BaMgAg2Si (I-4m2) by N12 -> cell volume per atom 22.9 Å3/atom
ZnAu2Al (P63/mmc) by r²SCAN+SOC -> cell volume per atom 17.0 Å3/atom
KLi2F3 (Immm) by HISS -> cell volume per atom 11.5 Å3/atom
In2Ga2S3Se (R3m) by rVV10 -> cell volume per atom 25.7 Å3/atom
orthorhombic gallium phosphide (GaP) (Cmc21) by optB88-vdW -> cell volume per atom 21.3 Å3/atom [lab value: GaP (F-43m): volume 20.24 Å³/atom (diffraction)]
monoclinic Al2GaBP4 (Pm) by HSE06 -> cell volume per atom 18.0 Å3/atom
monoclinic Cd2ZnHgSSe3 (Cm) by SevenNet-0 (machine-learned potential) -> cell volume per atom 27.5 Å3/atom
tetragonal Ga2BaPo4 (I422) by r²SCAN -> cell volume per atom 38.3 Å3/atom